At the hybrid DFT (HSE06) level, MgCd2Zn4O7 (Cm) (+0.5% biaxial strain in the (001) plane) shows a volume of 11 A^3/atom. According to DFT-PBEsol, BaIn2 (Imma) ((001) plane strained biaxially by +1.5%, remaining dimensions unchanged) has a softest optical mode frequency at q = 0 (negative if unstable) of 56.21 1/cm. At the hybrid DFT (HSE06) level, ordered Cd0.8Zn0.2S (I-4m2) shows a volume of 24 A^3/atom. According to PET-OMat-S (machine-learned potential), HgSnN2 (I-42d) has an elastic tensor component C44 of 63.15 GPa, a Poisson's ratio (Hill) of 0.322, an aggregate compressional wave velocity VP of 4.375 km s⁻¹, a polycrystalline transverse sound velocity of 2.243 km s⁻¹ and a ΘD (elastic) of 292.8 K. According to AM05, Cd3Zn2S4Se (R3m) has an effective mass of electrons of 0.12 m0. According to DFT (r2SCAN), MgAuO2 (C2/m) has an effective mass of electrons of 0.26 m0. In experiments on unstrained NiSi (Pnma), the volume is 12.10 Å³/atom (diffraction). At the hybrid DFT (HSE06) level, MnP-type NiSi (Pnma) (+1% biaxial strain in the (100) plane) shows a volume of 12 A^3/atom. As measured, SiBr4 (P21/c) at ambient pressure has a volume of 33.91 Å³/atom (147 K, diffraction). According to DFT (LDA), SiBr4 (I-42m) (at p = 1 GPa) has a volume of 28 A^3/atom. According to DFT (r2SCAN), Ti2Nb4CN5 (P3m1) has a formation energy from the elements of -1.2 eV atom⁻¹. According to DFT (r2SCAN), Ti4Zn3Hg (I4/mmm) has a softest optical mode frequency at q = 0 (negative if unstable) of 85.75 1/cm. At the rVV10 level, P2Se (P21/m) (-1.5% biaxial strain in the (001) plane) (remark: doubtful: the gap is so narrow that the bands may be crossed or inverted) shows a theoretical lowest direct band-gap energy E_dir of 0.261 eV. According to PET-OMat-S (machine-learned potential), RbKZn2Sb2 (P-3m1) has a polycrystalline shear modulus in the Voigt-Reuss-Hill approximation of 17.35 GPa, a Hill Young's modulus EH of 41.48 GPa, an elastic tensor component C11 of 71.97 GPa, an elastic tensor component C12 of 16.11 GPa, an elastic tensor component C13 of 4.47 GPa and an elastic tensor component C33 of 31.05 GPa.